Computed values

| compound | symmetry | system | functional | remark | result | experimental value |
|---|---|---|---|---|---|---|
| As2 Bi1 K4 Sb1 Sn4 | I4mm | - | PBEsol | without LO-TO splitting | highest Γ-point phonon frequency 144 1/cm | - |
| Hf3 Ir2 Ru4 Sc3 | P4/mmm | - | HSEsol | - | computed band gap E_g 0.00 eV | - |
| Ag1 Al8 Pt3 Ru4 | I4/mmm | - | HSE06 | doubtful: it includes the strain energy of another functional's geometry | heat of formation -0.98 eV per atom | - |
| PtCu3Al | Imm2 | - | HSE06 | - | density of states within about 0.2 eV of the Fermi energy 0.255 states/eV per atom | - |
| In1 Pt2 Y2 | Immm | - | PET-OMat-S (machine-learned potential) | - | lowest zone-center optical phonon frequency (negative if imaginary) 43.78 1/cm | - |
| Ca3 In4 O9 | R32 | - | HSE06 | - | computed band gap E_g 3.14 eV | - |
| Au12 Bi3 Sb1 | Fmm2 | on the lattice of Au12Sn3Sb | r²SCAN | - | density of states within about 0.4 eV of the Fermi energy 0.327 states/eV per atom | - |
| Co6 Ge6 V1 | P6/mmm | - | r²SCAN | - | cell volume per atom 12.8 Å^3/atom | - |
| Ag1 Ti1 | I4₁/amd | - | PET-OMat-S (machine-learned potential) | - | Debye temperature Θ_D from the average sound velocity 307.0 K | - |
| Au1 Pd1 Ti8 Zn2 | I4/mmm | - | PET-OMAD-S (machine-learned potential) | - | bulk modulus 121 GPa | - |
| Ga1 Mg1 Ni1 O4 | Imma | - | r²SCAN | - | cell volume per atom 9.9 Å^3/atom | - |
| Fe4 Pd1 Pt3 | Pmmm | - | LDA | - | computed band gap E_g 0.00 eV | - |
| RbAgBr3 | I4/m | - | MS-PBEl | doubtful: it includes the strain energy of another functional's geometry | heat of formation -0.89 eV per atom | - |
| Br6 Ge1 K2 | I4/m | - | PBEsol | - | cell volume per atom 30.1 Å^3/atom | - |
| C4H12I4N2 | P-1 | at 4 GPa | r²SCAN | - | computed band gap E_g 1.86 eV | - |
| Ba1 Cr1 Li2 O4 | I4̄2m | spins up-down-up-down | PBEsol+U | - | total magnetic moment per atom 0.00 μB/atom | - |
| alpha-MoTe₂ | - | +4.5% shear strain between [11-20] and [0001] | DD-r2SCANH | - | computed band gap E_g 1.13 eV | unstrained MoTe2 (2H hexagonal, P63/mmc): band gap = 0.83 eV |
| PbZn6S7 | R3m | - | BEEF-vdW | doubtful: it includes the strain energy of another functional's geometry | heat of formation -0.77 eV per atom | - |
| B2 Ca1 Se4 | Cccm | - | MACE-MPA-0 (machine-learned potential) | without LO-TO splitting | highest Γ-point phonon frequency 618 1/cm | - |
| N8 Ta5 V3 | Amm2 | - | rVV10 | - | density of states within about 0.4 eV of the Fermi energy 0.271 states/eV per atom | - |
| corundum-type Mg4Ta2O9 | P-3c1 | at 6 GPa | HSE06 | - | relative volume variation -3.318 % | - |
| Ga1 In1 Se2 Te2 Zn1 | C2 | - | HSE06 | - | computed lowest direct band-gap energy E_dir 1.732 eV; hole effective mass (harmonic mean over directions) 0.253 mₑ | - |
| Mg1 S1 Se1 Zn1 | R3m | - | PBEsol | - | lattice parameter a 3.996 Å; unit-cell edge length c 19.54 Å; crystal density 3.700 g/cm³; average nearest-neighbor distance ⟨d_NN⟩ 2.384 Å; shortest center-to-vertex distance in the S coordination polyhedron 2.323 Å; longest S bond length in the first coordination shell 2.435 Å | - |
| Co4 Ni1 S8 V1 | R3m | +3% biaxial strain in the (0001) plane | r²SCAN | - | maximum local spin moment 2.215 Bohr magnetons; elastic strain energy 19.58 meV per atom; avg. in-plane stress (+ = tension) 6.770 GPa | - |
| As1 Ga1 In4 Sb4 | Imm2 | - | SevenNet-0 (machine-learned potential) | - | cell volume per atom 33.8 Å^3/atom | - |
| Ir8 Mn1 | I4/mmm | - | PBEsol+DMFT | - | computed band gap E_g 0.00 eV | - |
| O6 Ru1 Sc1 Sr2 | C2/m | - | PBEsol | - | heat of formation -2.59 eV per atom | - |
| In1 Nb3 | P6₃/mmc | - | PBEsol | - | reflectance at 589 nm 59.68 %; RI at 589 nm 3.895; imaginary refractive index (589 nm) 3.831; RI at 193 nm 1.420; imaginary refractive index (193 nm) 2.372 | - |
| As4 Hg1 In4 Se1 | R3m | +2.25% shear strain between [0001] and [1-100] | PET-OMat-S+D3(BJ) (machine-learned potential) | - | elastic strain energy 0.813 meV per atom; shear stress 0.415 GPa | - |
| Cs₂AgBiCl₆ double perovskite | - | -2.25% biaxial strain in the (001) plane | r²SCAN | - | hole effective mass (harmonic mean over directions) 0.387 mₑ; elastic strain energy 6.399 meV per atom; avg. in-plane stress (+ = tension) -1.433 GPa | - |
| SrCaAu4Sn4 | P4mm | - | PBEsol | - | heat of formation -0.55 eV per atom | - |
| FeNb2Se6 | C2/m | - | rVV10 | - | density of states within about 0.2 eV of the Fermi energy 0.377 states/eV per atom; spin polarization near E_F -54.61 %; maximum local spin moment 2.290 Bohr magnetons | - |